Computed values

* NiPtGeSi in Pmc2₁, biaxially strained by +1% in the (001) plane, cell otherwise fixed: vdW-DF-C09 density of states N(E) averaged over approximately EF ± 0.2 eV 0.267 states/eV per atom
* TaVN in P3m1: DFT-LDA density of states N(E) averaged over approximately EF ± 0.2 eV 0.485 states/eV per atom, average Fermi velocity 4.598 10⁵ m/s
* sodium nickel dioxide in Cmcm, magnetic moments reversed on every other (110) plane: DFT (PBEsol) magnetic moment 0.0 μB/atom
* platinum monosilicide in P6₃mc: DFT (PBE) volume per atom 20 Å^3/atom [observed: PtSi (Pnma): volume = 14.79 Å³/atom (diffraction)]